C15 ZrMn2 (space group Fd-3m); SevenNet-0 (machine-learned potential); B_0: 173 GPa [observed: ZrMn2 (P63/mmc): bulk modulus 150 GPa (powder, high-pressure X-ray diffraction)]
InAl2P2As (space group P3m1); PBE; heat of formation: -0.4 eV/atom
TaNbC2 (space group No. 51); revPBE; DOS within ~0.2 eV of E_F: 0.427 states/eV per atom
InGa2P2As (space group No. 156); PBEsol; heat of formation: -0.3 eV/atom
beta-FeB (space group No. 62); PBE; volume: 8 Å³ per atom [observed: volume 8.23 Å³/atom (300 K, diffraction)]
BaCr2As2 (space group No. 139); LDA; magnetic moment: 0.0 Bohr magnetons per atom
FeTaSe4 (space group No. 187); LDA; DOS within ~0.2 eV of E_F: 0.695 states/eV per atom; spin polarisation of the electronic states near the Fermi level: -14.62 %; largest local magnetic moment (spin contribution): 1.705 Bohr magnetons
CeNi4Pb (space group No. 65); rSCAN (remark: doubtful: it includes the strain energy of another functional's geometry); heat of formation: -0.2 eV/atom
TaCSi (space group No. 153); PBE; heat of formation: 0.4 eV/atom
ZrNbN2 (space group I41/amd), +1% biaxial strain in the (001) plane; LDA; lattice strain perpendicular to the (001) planes: -0.359 %
CoMnO2 (space group No. 166); PBE; magnetic moment: 0.5 Bohr magnetons per atom
fcc Ti; LDA+SOC; DOS within ~0.2 eV of E_F: 1.743 states/eV per atom; ⟨v_F⟩: 3.424 10⁵ m/s
ZnCo2S4 (space group Fd-3m), +1.2% biaxial strain in the (110) plane; LDA; calculated E_g: 0.4 eV
WReS2Te2 (space group P-6m2); rev-vdW-DF2; heat of formation: -0.3 eV/atom
TaW2SiGe5 (space group No. 8); PET-MAD-S 1.6 (machine-learned potential); B_0: 166 GPa
InAl2As3 (space group No. 119); LDA; elastic Debye temperature θ_D: 327.6 K